1. hafnium(IV) oxide (HfO₂) [Pmn2₁, No. 31]: PET-OMAD-S+D3(BJ) (machine-learned potential) V/N 10.8 Å3/atom; vs experiment: HfO2 (P21/c): volume = 11.53 Å³/atom (diffraction)
2. Bi₂ScS₄Cl [C2/m, No. 12]: r2SCAN meta-GGA harmonic mean of the directional hole effective masses 0.658 mₑ
3. Sn₄AuIr [P4/mmm, No. 123], (101) face, 11.3 Å film: HISS electron work function 4.38 eV
4. V3WRu2, (010) film, about 13 Å thick ({110} on the underlying cubic axes), with Co for the outermost Ru: HSE06 hybrid DFT electron work function 4.79 eV
5. zinc telluride (ZnTe) [P4₂/mnm, No. 136]: DFT-LDA calculated smallest valence-to-conduction band gap at the same k-point 1.062 eV; vs experiment: ZnTe (F-43m): band gap = 2.3 eV (bulk)
6. PdK₂S₂ [Pbam, No. 55], (100) face, 6.8 Å film: DFT (PBEsol) conduction band minimum below the vacuum level 1.65 eV
7. Ni₅Co₃ [Pmm2, No. 25], neutral Co-on-Ni antisite (site 5 of 5), 32-atom cell: r2SCAN+rVV10 density of states N(E) averaged over approximately EF ± 0.4 eV 1.026 states/eV per atom, spin polarization near the Fermi level -73.81 %, net magnetic moment of the simulation cell (spin only) 38 μB, largest local magnetic moment (spin contribution) 1.974 μB
8. CsRb2LaF6 [C2/m], (010) surface, 14.0 Å film: vdW-DF3-opt1 IP 7.04 eV
9. MoWTi₂C₄ [C2/m, No. 12], (010) face, 6.1 Å film: r2SCAN meta-GGA density of states N(E) averaged over approximately EF ± 0.2 eV 0.452 states/eV per atom
10. TiHf₂Se₂Te₄, neutral Ti-on-Te antisite (next to 3 Hf) in a sheet, 27-atom cell: HSE06 hybrid DFT density of states N(E) averaged over approximately EF ± 0.4 eV 0.386 states/eV per atom
11. Ni3InC [R-3m], Cl substituting for C, 1 in 7: rev-vdW-DF2 (remark: doubtful: it includes the strain energy of another functional's geometry) ΔE_sub 1.20 eV
12. Ti₄N₃ [I4/mmm, No. 139], (100) face, 10.4 Å film: DFT (PBEsol) density of states N(E) averaged over approximately EF ± 0.2 eV 0.589 states/eV per atom
13. In₅Ir [Pmma, No. 51]: r2SCAN meta-GGA density of states N(E) averaged over approximately EF ± 0.4 eV 0.332 states/eV per atom
14. RuMgAs [P6̄2m, No. 189], neutral As vacancy (next to 3 Mg and 6 Ru), 54-atom cell, from the pure elements: DFT (PBEsol) formation energy 2.77 eV
15. SnAuSbTe₃ [P2₁/m, No. 11], (010) face, 6.4 Å film: DFT (PBEsol) surface energy 0.31 J/m²
16. Pb₄S₂SeTe [R3̄m, No. 166], (101̄0) face, 3.7 Å film: HSE06 hybrid DFT nearest-neighbor distance averaged over all atoms 2.732 angstrom, film thickness t from the outermost nuclear positions 3.712 angstrom, minimum atomic pair distance r_min 2.539 angstrom
17. Pt₂Sn₂HfS₁₀ [P3m1, No. 156], substitutional Al impurity at the Sn site (site 1 of 2), 1 in 6: GAM (remark: doubtful: it includes the strain energy of another functional's geometry) ΔE_sub 0.81 eV
18. Zn₅Pd₄Rh [P4/mmm, No. 123]: HSE12s density of states N(E) averaged over approximately EF ± 0.4 eV 0.202 states/eV per atom
19. Nb3Al2 [P4/mbm], (100) surface, 17.4 Å film: PET-MAD-S 1.6 (machine-learned potential) surface energy 2.61 J/m²
20. NiF3 [R-3], (11-20) surface, 7.2 Å film: HSE06 hybrid DFT largest local magnetic moment (spin contribution) 0.952 μB
21. ScCo6Ge4Si2 [P6/mmm], (10-11) surface, 11.2 Å film: HSE06 hybrid DFT density of states N(E) averaged over approximately EF ± 0.2 eV 0.324 states/eV per atom
22. CuNi₂Ru [P4/mmm, No. 123], (110) face, 5.4 Å film: r2SCAN meta-GGA electron work function 4.80 eV
23. Al₂GeSe [I4̄2d, No. 122], (110) face, 10.1 Å film: SOGGA (remark: doubtful: it includes the strain energy of another functional's geometry) surface energy 0.70 J/m²
24. RhCoCa₃O₆ [R3̄c, No. 167], neutral Co vacancy, 44-atom cell: r2SCAN meta-GGA net magnetic moment of the simulation cell (spin only) 15 μB, largest local magnetic moment (spin contribution) 2.940 μB
25. Pt₂Ta₂ZrSe₁₀ [P3̄m1, No. 164], neutral Pt vacancy, 45-atom cell: HSE06+D3(BJ) density of states N(E) averaged over approximately EF ± 0.4 eV 0.257 states/eV per atom
26. Zn₂Rh₄TiGe [P4/mmm, No. 123], substitutional Al impurity at the Ge site, 1 in 4: MACE-MPA-0 (machine-learned potential) ΔE_sub -1.25 eV
27. ReSeTe, neutral Te-on-Se antisite (site 2 of 2) in a sheet, 36-atom cell: r2SCAN meta-GGA (remark: doubtful) conduction band minimum below the vacuum level 3.89 eV
28. Bi₅AuCa₈ [I4̄, No. 82], neutral interstitial C, 28-atom cell, from the pure elements: HSE06 hybrid DFT (remark: doubtful: it includes the strain energy of another functional's geometry) formation energy 3.47 eV
29. CdHgS2 [Pmc21], As substituting for S (site 2 of 2), 1 in 16: AM05 (remark: doubtful: it includes the strain energy of another functional's geometry) ΔE_sub 1.99 eV
30. MgZn2O3 [Pmn21]: HSE06 hybrid DFT calculated widest gap in the density of states around EF 2.976 eV, calculated HOMO-LUMO gap 2.976 eV; vs experiment: MgZn2O3 (alloy, P63mc): band gap = 3.99 eV (film, optical transmission)
31. MoW₅ [C2/m, No. 12], (110) face, 6.0 Å film: HSE06 hybrid DFT electron work function 4.13 eV
32. AlPtHfLi [F4̄3m, No. 216], substitutional Ge impurity at the Al site, 1 in 8: optB88-vdW (remark: doubtful: it includes the strain energy of another functional's geometry) ΔE_sub 1.45 eV